1. monoclinic SrBiScHfO6 (space group Pc, #7): DFT (r2SCAN) volume 14 Å³/atom
2. MgBe2O3 (space group Imm2): hybrid DFT (HSE06) volume 8 Å³/atom
3. orthorhombic Fe-Co-Ni compound Fe2CoNi3 (space group Cmmm, #65): DFT-PBEsol phonon-limited resistivity at 300 K along the best direction 2.05 μΩ cm, mean spin polarisation of a current that phonons alone scatter 93 %, size of the mean spin polarisation of a current that phonons alone scatter 93 %, largest spin polarisation along any direction of a current that phonons alone scatter 94 %
4. rhombohedral lithium vanadium oxide LiVO3 (space group R3c, #161): HSEsol calculated band gap 3.9 eV; vs lab value: LiVO3 (C2/c): band gap = 3.1 eV (powder, 295 K, diffuse reflectance)
5. half-Heusler LiMgSb, (1 1 1) surface: r2SCAN+rVV10 (remark: may be polar) surface energy 0.7 J/m2
6. monoclinic In3GaSeS3 (space group Pm, #6): DFT (r2SCAN) electronic permittivity by r2SCAN 8.67
7. orthorhombic Sn3Te2Se (space group Pnma, #62): strained cells' stresses (r2SCAN+rVV10) longitudinal modulus, as AMSET was given it 48 GPa
8. trigonal barium niobium oxide Ba2Nb3O9 (space group P-3m1, #164): r2SCAN, from the Fermi surface mean plasma frequency 3.31 eV
9. tetragonal SiS2 (space group I-42d), temperature: 300: DFT-PBEsol lattice thermal conductivity in its best direction at 300 K by the Boltzmann equation in PBEsol 11.80 W/(m K), mean lattice thermal conductivity with one isotope of each element at 300 K by the Boltzmann equation in PBEsol 10.70 W/(m K), share of the heat-carrying phonons' scattering that is by four-phonon collisions at 300 K by the Boltzmann equation in PBEsol 12.6 %, free path beyond which half of the heat is carried at 300 K by the Boltzmann equation in PBEsol 33.1 nm, lattice thermal conductivity along a at 300 K by the Boltzmann equation in PBEsol 9.89 W/(m K), lattice thermal conductivity along b at 300 K by the Boltzmann equation in PBEsol 9.89 W/(m K)
10. orthorhombic ZnGeSe3 (space group C222_1, #20): r2SCAN+rVV10 net moment 0.0 μB/atom
11. tetragonal vanadium fluoride VF2 (space group P4_2/mnm, #136): r2SCAN+U energy of formation -3.0 eV/atom
12. BiNbO4 (space group P-1): hybrid DFT (HSE06) calculated band gap 3.9 eV; vs lab value: optical gap = 3.36 eV (at an unstated temperature, by diffuse reflectance, on a polycrystal)